Simulation summary

According to DFT-r2SCAN, Mg4MnSe2Te3 (space group Imm2) (on the lattice of Cd4MnSe2Te3) has a mean nearest-neighbour (NN) spacing of 2.727 Å and a Mg-site bond length averaged over the 4 nearest neighbours of 2.741 Å.
At the DFT-r2SCAN level, PtIr2Cu (space group P4/mmm, no. 123) shows an isotropically averaged Drude plasma energy of 7.062 eV, a Drude ħω_p (ab-plane component) of 7.420 eV, a ħω_p,c of 6.284 eV, an orientationally averaged ρλ figure of merit of 5.658 10⁻¹⁶ Ω m², a (ρλ)_ab of 5.233 10⁻¹⁶ Ω m² and a c-axis resistivity–mean free path product of 6.758 10⁻¹⁶ Ω m².
According to PET-OMAD-S (machine-learned potential), Cd3HgSTe3 (space group R3m, no. 160) has a cell volume per atom of 31.8 Å^3/atom.
According to BLYP, WNi4 (space group I4/m, no. 87) (ε_[100] = +2%, uniaxial) has a density of states within about 0.2 eV of the Fermi energy of 0.984 states/eV per atom, a strain energy E_s of 2.099 meV per atom and a σ (uniaxial, tension positive) of 3.019 GPa.
According to DFT-PBEsol, Mn2CoB2 (space group Cmmm, no. 65) has a frequency of the lowest Γ-point optical mode (negative values denote imaginary frequencies) of 199.1 cm-1.
At the B3LYP+SOC level, FrBaF3 (space group R3c, no. 161) shows a G_Hill of 11.21 GPa, a polycrystalline Young's modulus (Hill) of 29.86 GPa, an elastic stiffness coefficient c11 of 51.82 GPa, an elastic stiffness coefficient c12 of 27.59 GPa, an elastic stiffness coefficient c13 of 21.82 GPa and an elastic stiffness coefficient c33 of 31.69 GPa.
According to DFT-HSE06, BaAuO2 (space group C2/m) has a cell volume per atom of 23.3 Å^3/atom.
According to revTPSS, Mo2P3 (space group P-6m2, no. 187) ((0001) plane strained biaxially by +1.5%) has a cell volume per atom of 15.7 Å^3/atom.
At the rSCAN level, Mo2AlSb3 (space group P-4m2, no. 115) shows a total magnetic moment per atom of 0.26 Bohr magnetons per atom.
According to revPBE0, Sr3V2O8 (space group R-3m) has a maximum phonon frequency at Γ (simulation cell) of 920.0 cm-1.
At the DFT-r2SCAN level, ScTaB4 (space group P6/mmm, no. 191) shows an e-ph resistivity at 300 K (I ∥ ab) of 6.459 uOhm cm, a phonon resistivity ρ_ph parallel to c at T = 300 K of 11.11 uOhm cm, an EPC constant λ of 0.183 and a mean free path of electrons at 300 K of 27.35 nm.
In experiments on unstrained SiC (3C (beta, cubic zinc blende), F-43m), the electronic permittivity is 6.49 (visible/NIR optical measurements). In experiments on unstrained SiC (F-43m), the refractive index is 2.55 (300 K). According to DFT-r2SCAN, 3C-silicon carbide (+2.25% shear deformation between [110] and [001]) has a frequency of the lowest Γ-point optical mode (negative values denote imaginary frequencies) of 784.1 cm-1, an orientationally averaged electronic relative permittivity ε_r,∞ of 6.527 and a direction-averaged n(0) of 2.555.